First-principles data

PBEsol+D3(BJ) run on CdZn5STe5 (P3m1), In substituting for Cd, 1 in 4 (remark: doubtful: it includes the strain energy of another functional's geometry) finished: substitution energy = 0.81 eV
GGA-PBEsol run on Mo4SSe7 (Cm), sheet, 2 layers (remark: doubtful) finished: ionization energy = 5.04 eV
MACE-MPA-0 (machine-learned potential) run on Ge3Si3N8 (P-6), neutral Si-on-Ge antisite, 42-atom cell, from the pure elements finished: formation energy = -2.42 eV
DFT-LDA run on ReCoSi2 (P21), (001) surface, 4.7 Å film finished: density of states within about 0.2 eV of the Fermi level = 1.138 states/eV per atom
GGA-PBE run on NiPt, (110) surface slab, about 8 Å thick ({100} on the underlying cubic axes) finished: magnetic moment = 0.49 μB per atom
r²SCAN run on NbWTi2O8 (#6), neutral oxygen vacancy defect (VO) (site 4 of 8), 24-atom cell, from the pure elements finished: formation energy = 5.70 eV
MACE-MPA-0 (machine-learned potential) run on CaZn4Cu (#65) finished: bulk modulus = 61 GPa
PBE+D3(BJ) run on molybdenite (MoS2) (#194), under +1% of biaxial strain in the (0001) plane finished: lattice constant a = 3.179 Å, lattice constant c = 12.02 Å; vs expt.: unstrained MoS2 (P63/mmc): a = 3.16 Å
PW91 run on Pt2Se3Te (#156), two-dimensional (2D) nanosheet, 3 layers finished: density of states within about 0.2 eV of the Fermi level = 0.271 states/eV per atom
BLYP run on Ti2VN3 (I4/mmm) finished: density of states within about 0.4 eV of the Fermi level = 0.579 states/eV per atom
PET-MAD-S 1.6 (machine-learned potential) run on MgV2O6 (#12) finished: volume = 13.3 Å³ per atom
PET-OMat-S (machine-learned potential) run on NiCuAl3 (11-20) surface (#156), 4.1 Å film finished: surface energy = 1.38 J/m²
MACE-MPA-0 (machine-learned potential) run on Mn3Cu3Sn2 (#38) finished: formation energy = 0.08 eV per atom
r²SCAN run on SrZn2Sb2 (#164), selenium incorporated on the antimony sublattice (SeSb), 1 in 12 finished: substitution energy = -0.53 eV
r²SCAN run on Li3AlGa2S3Se3 (#8) finished: formation energy = -1.06 eV per atom
GGA-PBEsol run on Cu2Al3, (0001) surface slab, about 10 Å thick, with Ta for the outermost Al finished: work function = 3.79 eV
HSE06@PBE run on Cd4ZnTe5 (100) surface (#44), 4.6 Å film finished: ionization energy = 5.87 eV
SevenNet-l3i5 (machine-learned potential) run on ZrTiBr3Cl3 (P31m), neutral Cl vacancy, 24-atom cell, from the pure elements (remark: doubtful: it includes the strain energy of another functional's geometry) finished: formation energy = 2.99 eV
HSE run on Y2Sc3InN6 (#8) finished: calculated widest gap near the Fermi level = 1.637 eV, calculated gap between filled and empty levels = 1.637 eV
GGA-PBEsol run on Pt3Au (001) surface (#15), 4.6 Å film finished: work function = 5.79 eV
r²SCAN run on Ca2N (R-3m) finished: lattice constant a = 3.602 Å, lattice constant c = 19.31 Å; vs expt.: a = 3.624, c = 19.1 Å (powder diffraction)
GGA-PBEsol run on Ti, (11-20) surface slab, about 9 Å thick, with Nb for the outermost Ti finished: work function = 3.35 eV
GGA-PBE run on CoNiAl2 (#123) finished: density of states within about 0.2 eV of the Fermi level = 0.464 states/eV per atom, mean Fermi velocity = 4.896 10⁵ m/s, spin polarisation near the Fermi level = 22.40 %, largest spin moment on one atom = 0.543 μB
PET-OMat-S (machine-learned potential) run on CoAuIn2Al2 (#166) finished: elastic constant C44 = 37.87 GPa